Computed values

PBEsol predicts that LaPt$_{2}$TiZn (space group I-4m2) (+1.5% equibiaxial strain in (100)) has a volume of 19 Å³ per atom.
PET-OMat-S (machine-learned potential) predicts that Co$_{2}$Ge$_{2}$Hf (space group I4/mmm) has a volume of 15 Å³ per atom.
r2SCAN+rVV10 gives MnPtNi2 (space group C2/m) a volume of 12 Å³ per atom.
r2SCAN+SOC gives Mo$_{3}$Nb (space group Immm) (under 8 GPa pressure) a volume of 16 Å³ per atom.
HSE12s predicts that AlPt$_{3}$ (space group R-3m) has a volume of 15 Å³ per atom.
r2SCAN+SOC predicts that GePd$_{8}$Si$_{3}$ (space group I4mm) has a volume of 15 Å³ per atom.
MS-B86bl predicts that elemental manganese (space group R-3m) (-2% equibiaxial strain in (0001)) has a volume of 10 Å³ per atom. Measurements on unstrained Mn (I-43m) find a volume of 12.20 Å³/atom (diffraction).
PBEsol predicts that AlN$_{2}$Sc (space group P-4m2) (+1% equibiaxial strain in (001)) has a volume of 12 Å³ per atom.
PBEsol gives NaLiBe2Bi2 (space group P-3m1) a volume of 21 Å³ per atom.
HISS+SOC predicts that Al$_{4}$InN$_{2}$P$_{3}$ (space group R3m) has a volume of 17 Å³ per atom.
PET-OMAD-S (machine-learned potential) predicts that CaO$_{2}$Sr (space group P4/mmm) has a volume of 15 Å³ per atom.
PBEsol predicts that GaAlSSe2 (space group Cc) (-1.5% biaxial strain in the (001) plane) has a volume of 23 Å³ per atom.
r2SCAN predicts that AgAuCaGe$_{2}$ (space group I-4m2) has a volume of 20 Å³ per atom.
vdW-DF3-opt1 gives CdKNaTe$_{2}$ (space group I-4m2) a volume of 32 Å³ per atom.
PET-OMat-S (machine-learned potential) gives AuCu$_{2}$In$_{2}$ (space group P3m1) a volume of 19 Å³ per atom.
MACE-MPA-0 (machine-learned potential) predicts that C40 chromium disilicide (ε_[11-20] = +3%, uniaxial) has a volume of 12 Å³ per atom. When unstrained CrSi2 (P6422) is measured, the volume is 12.02 Å³/atom (diffraction).
LDA gives C$_{6}$Si$_{2}$TaW$_{3}$ (space group P3m1) a volume of 12 Å³ per atom.
r2SCAN predicts that Pb$_{2}$SSe$_{2}$Zn (space group Imm2) has a volume of 28 Å³ per atom.
r2SCAN+D3(BJ) gives AlGaSrTe$_{4}$ (space group I222) a volume of 33 Å³ per atom.
r2SCAN predicts that CrO$_{2}$Sn (space group P6$_{3}$/mmc) has a volume of 13 Å³ per atom.
PBEsol predicts that CrTiV$_{2}$ (space group P4/mmm) has a volume of 13 Å³ per atom.
rev-vdW-DF2 gives Y2ZrP3 (space group I4/mmm) (-1% biaxial strain in the (001) plane) a volume of 20 Å³ per atom.
HSE06 predicts that TiAl3-type Pd3In (space group I4/mmm) has a volume of 16 Å³ per atom.
PBEsol gives NiSbTi (space group P6$_{3}$mc) a volume of 16 Å³ per atom. Experiment gives NiSbTi (F-43m) a volume of 16.92 Å³/atom (diffraction).
PBEsol predicts that Se$_{4}$Tl$_{3}$V (space group I-43m) has a volume of 28 Å³ per atom.
HSE06 gives CuHfInNi (space group F-43m) a volume of 16 Å³ per atom.
MS-PBEl predicts that GeMgV (space group P4/nmm) (under 4 GPa pressure) has a volume of 16 Å³ per atom.
PET-OMat-S (machine-learned potential) predicts that CdPb$_{2}$Se$_{4}$Sn (space group R-3m) has a volume of 28 Å³ per atom.
PBEsol predicts that magnesium orthovanadate (space group Cmce) has a volume of 11 Å³ per atom.
r2SCAN predicts that manganese monotelluride (space group Cmc2$_{1}$) (ε_[100] = +2.4%, uniaxial) has a volume of 32 Å³ per atom. Experimentally, unstrained MnTe (P63/mmc) has a volume of 25.70 Å³/atom (300 K, diffraction).
r2SCAN predicts that Zr3Ir2RhAl3 (space group P-62m) has a volume of 17 Å³ per atom.
r2SCAN gives CdHf (space group P4/nmm) a volume of 21 Å³ per atom.